DFT results

r2SCAN0 gives B1 LiCl a theoretical least direct gap of 9.12 eV, a density of 2.13 g/cm³ and an energy above competing phases of -2072 meV/atom. In experiments on it, the band gap is 9.5 eV (rock-salt, approximate) and the density is 2.07 g/cm³ (cubic, 298 K).
r2SCAN+rVV10 predicts that Rb2AuRhBr6 (Fm-3m) has a volume of 29 Å³ per atom.
r2SCAN+U gives Sr3Fe4O7 (Cmmm) a volume of 14 Å³ per atom.
r2SCAN+D4 predicts that Te7SCl2 (Cm) has a volume of 36 Å³ per atom.
r2SCAN+U gives Ho1 O6 Sr2 W1 (C2/m) a bulk modulus of 153 GPa.
DFT (r2SCAN) predicts that Cu4 O13 Re3 (P-42m) has a volume of 28 Å³ per atom.
DFT (r2SCAN) gives Sc2 Si4 V3 (P21/c) a density of 4.42 g/cm³, an energy above competing phases of -52 meV/atom, a cohesive energy of 5.30 eV/atom and a states at Fermi level of 0.45 per eV per atom.
DFT (r2SCAN) predicts that Al2 As2 Na2 O1 (P-6m2) (no spin) has a formation energy of -1.2 eV per atom.
HSEsol predicts that Br1 I1 Lu2 O2 (P4mm) has a formation energy of -3.0 eV per atom.
r2SCAN+rVV10 gives Br2 Fe3 O3 (Immm) a largest atomic moment of 3.70 μB, a magnetisation of 0.00 T, a size of the spin polarisation at Fermi level of 0.0 % and a lead of parallel spins over the best other order of -110 meV per magnetic atom.
optB86b-vdW predicts that Li2SnSe3 (Cc) has a volume of 26 Å³ per atom. Experiment gives Li2SnSe3 (Cc) a volume of 25.08 Å³/atom (173 K, diffraction).
DFT (r2SCAN) predicts that Pu3 Si1 (Pm-3m) has a largest atomic moment of 5.39 μB, a magnetisation of 2.15 T, a size of the spin polarisation at Fermi level of 73 % and a lead of parallel spins over the best other order of 77 meV per magnetic atom.